First-principles data

* Ba5P4 (001) [Pnma], film 8.4 angstroms in thickness: PBE E_vac − E_VBM 2.15 eV
* AlTi3C2 MAX phase: LDA electronic density of states near the Fermi level (within about 0.4 eV) 0.330 states/eV per atom
* PtSnSe4 [C2/m], two-dimensional (2D) nanosheet, 2-layer-thick film: LDA EA 5.04 eV
* Ta2O5 (010) [Pmmn], film 6.6 angstroms in thickness: PBEsol E_vac − E_VBM 5.72 eV
* Pr2TiAlO6 [R-3]: PBE ρ_calc 6.527 g/cm3, mean distance to the closest neighbouring atom 2.031 Å, a 5.483 Å, unit cell dimension c 13.27 Å, mean interatomic distance between titanium and its 6 nearest neighbouring atoms 1.989 Å, mean interatomic distance between aluminum and its 6 nearest neighbouring atoms 1.911 Å
* hcp Pt, substitutional gold dopant (AuPt), 1 out of 36: r2SCAN a 2.741 Å, unit cell dimension c 4.767 Å, avg. dopant–NN distance (12 neighbors) 2.817 Å, relative change in volume per atom 0.320 %
* rock-salt SnSe [Fm-3m], (110) surface, 4.2 Å film: SCAN (remark: doubtful: it includes the strain energy of another functional's geometry) surface energy 0.14 J m-2
* orthorhombic NiGe (010) [Pnma], film 6.9 angstroms in thickness: PBE electronic density of states near the Fermi level (within about 0.2 eV) 0.465 states/eV per atom
* ZrNb3C4 [R-3m], Hf substituting for Nb (site 2 of 2), 1 in 12: PBE electronic density of states near the Fermi level (within about 0.4 eV) 0.335 states/eV per atom
* AlCuNi [Cm]: EAM (force field) (remark: doubtful: it relaxed to a cell whose proportions differ from the given one's by over 8%) VRH shear modulus G 22.94 GPa, E_VRH 62.05 GPa
* CO2 [P3221], (0001) surface, 4.6 Å film: HSE06@PBE E_vac − E_VBM 10.65 eV
* CoSi2, thin (110)-oriented layer, thickness ~9 Å, Mo replacing the outermost Si atoms: PBEsol net magnetization 0.04 μ_B/atom
* A-type Lu2O3 (0001) [P-3m1], film 17.2 angstroms in thickness: rSCAN EA 2.45 eV [experiment: Lu2O3 (Ia-3): electron affinity = 2 eV]
* SnBiSbTe4 [P21/m], sheet, 2 layers: rev-vdW-DF2 EA 4.56 eV
* wurtzite MgTe (10-10), film 7.9 angstroms in thickness: SCAN computed Eg 3.05 eV [experiment: bulk MgTe (β, wurtzite, P63mc): band gap = 3.49 eV (direct)]
* Ga3NO3 (0001) [P6_3/m], film 7.8 angstroms in thickness: PBE+D3(BJ) computed direct band gap 0.771 eV
* Cd3Pd (111) [Pm-3m], film 7.2 angstroms in thickness: PBEsol (remark: doubtful) electronic density of states near the Fermi level (within about 0.2 eV) 0.438 states/eV per atom
* ordered PdGe0.5Si0.5 (010) [P2_1/m], film 3.5 angstroms in thickness: PBEsol surface energy 1.28 J m-2
* In6TeSe3S2, Bi substituting for S in a sheet, 1 in 6: PBE+D4 (remark: doubtful) vacuum work function 5.56 eV
* HfS3 [P2_1/m]: PBE+D3(BJ) hole effective mass mh* harmonically averaged over directions 0.699 m_e
* Cu3Se2 [P-421m], (100) surface, 12.8 Å film: PBE surface energy 0.88 J m-2
* WSeTe [P-3m1], two-dimensional (2D) nanosheet, 1-layer: PBE+D3(BJ) computed Eg 1.44 eV
* TaNbGa6 [C2/m], neutral Ga vacancy (next to 8 Ga, 2 Nb and 2 Ta), 24-atom cell: PBE average outward displacement of the defect's nearest neighbors -0.055 Å, largest atomic shift in the host crystal 0.128 Å
* epsilon-InAu3 (100), film 7.1 angstroms in thickness: PBE vacuum work function 4.76 eV
* rhombohedral GeSe [R3m], sheet, 2 layers: vdW-DF-C09 (remark: doubtful) E_vac − E_VBM 5.53 eV [experiment: GeSe (orthorhombic (GeS-type, Pnma)): ionisation energy = 5.47 eV (photoemission)]
* α-Ga2O3 [R-3c], (0001) surface, 4.5 Å film: PBE+D3(BJ) (remark: doubtful: it includes the strain energy of another functional's geometry) surface energy 1.55 J m-2
* CrNaS2 [R-3m], phosphorus dopant on a sulfur site (PS), -3% (0001) epitaxial strain, dopant fraction 1/14: PBEsol total spin magnetic moment of the cell 20 μ_B, largest atomic spin magnetic moment 2.601 μ_B
* ordered CdSi0.5Ge0.5As2 [I-4], neutral silicon vacancy defect (VSi), 32 atoms per supercell: LDA computed ε(lowest unoccupied) − ε(highest occupied) 0.000 eV
* Zr3GeO8 [I-42m], In substituting for Zr (8-fold site), 1 in 6: BLYP (remark: doubtful) total spin magnetic moment of the cell 0.921 μ_B
* ordered Sn0.125Ge0.875 [I-42m]: PBE a 5.882 Å, unit cell dimension c 11.73 Å
* Mo3TaN4 (10-10) [P-3m1], film 7.4 angstroms in thickness: PBEsol vacuum work function 4.63 eV
* Sn3SeTe2 [P-3m1]: SevenNet-0 (machine-learned potential) formation energy from the elements -0.36 eV/atom